First-principles data

BEEF-vdW gives a Co atom occupying a Ru lattice site (14-fold site) in NbRu2RhAl2 (P4mm) (1 in every 8 substituted) a density of states within about 0.4 eV of the Fermi level of 0.587 states/eV per atom.
DFT (r2SCAN) predicts that Sc3Pd2Al3Ga (P-6) (remark: doubtful) has a lattice constant a of 6.734 Å.
B1WC gives a Se atom occupying an O lattice site (4-fold site) in perovskite lanthanum scandium oxide (1 in every 24 substituted) a calculated widest gap near the Fermi level of 4.998 eV and a calculated gap between filled and empty levels of 4.998 eV. Measurements on undoped LaScO3 (Pnma) find a band gap of 6.0 eV (onset of optical conductivity).
SevenNet-l3i5 (machine-learned potential) gives a Lu atom occupying a Ca lattice site in CaCo3B2 (P6/mmm) (1 in every 6 substituted) a substitution energy of -1.04 eV.
DFT (r2SCAN) gives Li2PbGeS3Se (Cm) (remark: doubtful) a hole mass (harmonic mean over directions) of 0.777 m_e.
DFT-PBEsol predicts that Li2UTe3 (C2/m) has a volume of 26.6 Å³ per atom.
DFT-PBEsol predicts that a (10-10)-oriented surface of Be3ZnCd2Se3Te3 (P31m) (film thickness 18.3 Å) has a calculated band gap of 1.53 eV.
DFT-PBEsol predicts that the (110) surface of BaAg2Sb2 (P4/nmm) (9.5 Å film) has a density of states within about 0.2 eV of the Fermi level of 0.441 states/eV per atom.
hybrid DFT (HSE06) predicts that Hf substituting for V in tetragonal zircon BiVO4 (I41/amd) (25% Hf) (remark: doubtful) has a net spin moment of the cell of 0.250 μB and a largest spin moment on one atom of 0.030 μB.
hybrid DFT (HSE06) predicts that a (110)-oriented surface of magnesium boronitride (P4/mmm) (film thickness 4.4 Å) has an electron affinity of 2.74 eV.
hybrid DFT (HSE06) predicts that a (101)-oriented surface of BaMgCu (P4/nmm) (film thickness 7.8 Å) has a calculated band gap of 0.00 eV.
optB88-vdW gives a (110)-oriented surface of Mg2Sc2Pd (I4/mmm) (film thickness 4.6 Å) (remark: doubtful: it includes the strain energy of another functional's geometry) a surface energy of 1.17 J/m².
HSE12s gives a (010)-cut slab of MoPt2Si2Ge (thickness: approx. 9 Å, indexing: ordered cell, substitution: V for outermost Si) a calculated band gap of 0.00 eV.
DD-r²SCANH predicts that chalcopyrite silver aluminum ditelluride has a calculated band gap of 2.26 eV. As measured, it has a band gap of 2.27 eV (chalcopyrite, direct).
DFT-PBEsol gives a Ni atom occupying a Fe lattice site in Fe2Co2Al7 (C2/m) (1 in every 6 substituted) a density of states within about 0.4 eV of the Fermi level of 0.565 states/eV per atom, a spin polarisation near the Fermi level of -11.00 %, a net spin moment of the cell of 4.445 μB and a largest spin moment on one atom of 1.109 μB.
PBEsol+DMFT gives V4GaSiN2 (P-6m2) a largest lasting moment of a d shell in the paramagnet of 0.263 μB and a largest instantaneous moment of a d shell of 1.847 μB.
HLE16 gives the (100) surface of Zr2N2O (I4/mmm) (12.0 Å film) an ionization potential of 5.75 eV.
DFT (r2SCAN) gives Ta7Ir (Pm-3) a lattice constant a of 5.206 Å.
DFT-PBEsol predicts that La3Ni2Si3 (Cmcm) has a volume of 21.1 Å³ per atom.
DFT (LDA) gives Y2RhPd (Fm-3m) a density of states within about 0.2 eV of the Fermi level of 0.511 states/eV per atom and a mean Fermi velocity of 6.667 10⁵ m/s.
DFT (r2SCAN) gives a (001)-oriented surface of Ag2Al (P4/nmm) (film thickness 12.0 Å) a mean distance to the nearest neighbour of 2.852 Å, a distance between the film's outermost nuclei of 10.37 Å and a shortest distance between two atoms of 2.849 Å.
DFT-PBEsol gives beta′-molybdic oxide an energy of formation of -1.98 eV per atom. In experiments on MoO3 (orthorhombic, Pnma), the formation enthalpy is -745 kJ/mol (298 K).
r²SCAN+rVV10 predicts that Y5NiSe4 (I4/m) has a density of states within about 0.2 eV of the Fermi level of 0.651 states/eV per atom.
DFT (r2SCAN) predicts that the (110) surface of ScRuNiZn (F-43m) (4.3 Å film) has a density of states within about 0.2 eV of the Fermi level of 0.963 states/eV per atom.